DFT results

Compound, Symmetry, Case, Method, Remark, Highest zone-center phonon frequency [cm-1], expt.
SnGe2O6, "Ima2, orthorhombic", -, HISS, without LO-TO splitting, 1022, -
intermetallic Nb2Cr3Mo, "R-3m, rhombohedral", +0.5% biaxial strain parallel to (0001), PET-OMat-S (machine-learned potential), without LO-TO splitting, 375, -
lithium tin chloride (LiSn2Cl5), "P1, triclinic", -, HSE06, without LO-TO splitting, 264, -
CaOBr, "C2/m, monoclinic", -, HSE06+D3, without LO-TO splitting, 943, -
palladium gold indium antimonide (PdAu2InSb), "P3m1, trigonal", -, HISS, doubtful: it relaxed to a cell whose proportions differ from the given one's by over 8%; without LO-TO splitting, 149, -
RbCd4P2As, "R-3m, rhombohedral", +1.5% biaxial strain parallel to (0001), PBEsol+D3(BJ), without LO-TO splitting, 295, -
In3Al2P4Sb, "R3m, rhombohedral", +4.5% biaxial strain parallel to (0001), PET-OMAD-S (machine-learned potential), without LO-TO splitting, 421, -
lead zirconium oxide (PbZrO3), "P21/m, monoclinic", at p = 8 GPa, r²SCAN, without LO-TO splitting, 679, -
cesium sodium indium iodide (Cs2NaInI4), "P2/m, monoclinic", -, r²SCAN, without LO-TO splitting, 105, -
RhNi3Zn4, P4/mmm, -, HSE06, without LO-TO splitting, 265, -
B27 titanium monosilicide, -, strained +3.38% in shear between [100] and [010], CHGNet 0.3.0 (machine-learned potential), without LO-TO splitting, 364, -
lithium palladium phosphide (LiPdP), "F-43m, cubic", -, PBEsol, without LO-TO splitting, 427, -
scandium disilicide (ScSi2), "Cmcm, orthorhombic", -, PET-OMAD-S (machine-learned potential), without LO-TO splitting, 431, -
RaMg2S2O, "Immm, orthorhombic", -, PBEsol, without LO-TO splitting, 673, -
intermetallic MgPd5, "Cmmm, orthorhombic", -, r²SCAN, without LO-TO splitting, 259, -
CaO, P63/mmc, "+1.5% biaxial strain in the (0001) plane, other dimensions held", r2SCAN+D4, without LO-TO splitting, 525, unstrained CaO (Fm-3m): highest zone-centre phonon = 295 cm⁻¹ (infrared dielectric response)
Li2CdGeBr6, "R3, rhombohedral", -, optB88-vdW, without LO-TO splitting, 258, -
silver(I) selenide (Ag2Se), "P212121, orthorhombic", -, r²SCAN, without LO-TO splitting, 174, -
Pt2CdZn, Pmmm, -, HSE06, without LO-TO splitting, 187, -
Cu2HgSnSe2Te2, Fmm2, +0.5% uniaxial strain along [010], r²SCAN, without LO-TO splitting, 207, -
BaTl2Se4, Cccm, -, PET-OMat-S (machine-learned potential), without LO-TO splitting, 190, -
sodium manganese trichloride (NaMnCl3), "R-3, rhombohedral", -1.5% biaxial strain parallel to (11-20), PBEsol, without LO-TO splitting, 247, -
intermetallic W2NbIr, "P42/mmc, tetragonal", -, PBEsol, without LO-TO splitting, 336, -
barium calcium antimonide (BaCa2Sb2), "P-3m1, trigonal", -, PET-OMAD-S (machine-learned potential), without LO-TO splitting, 184, -
PbHgSeTe, "P-6m2, hexagonal", in the SnHgSeTe lattice, optB88-vdW, without LO-TO splitting, 144, -
Co3Rh, Pm-3m, on the lattice of Ir3Rh, HSE06, "doubtful: the run may have ended in a false, metastable or unconverged electronic or spin state; without LO-TO splitting", 203, -
palladium silicide (Pd3Si2), "R-3m, rhombohedral", -, r²SCAN, without LO-TO splitting, 383, -
strontia (SrO), "P42/mnm, tetragonal", in the BaO lattice, r²SCAN, without LO-TO splitting, 363, unstrained SrO (Fm-3m): highest zone-centre phonon = 224 cm⁻¹
rhombohedral elemental antimony, -, +1% biaxial strain parallel to (11-20), PBEsol, without LO-TO splitting, 141, "unstrained Sb (R-3m): highest zone-centre phonon = 155.8 cm⁻¹ (single crystal, 7 K, femtosecond pump-probe reflectivity)"
MgPtO3, Cmcm, -, PBEsol, without LO-TO splitting, 704, -
intermetallic La3Pb2Ga, "P-3m1, trigonal", -, HSE06, without LO-TO splitting, 112, -
L12 Fe3Ge, -, uniaxial strain ε = -3% along [111], r²SCAN, without LO-TO splitting, 311, -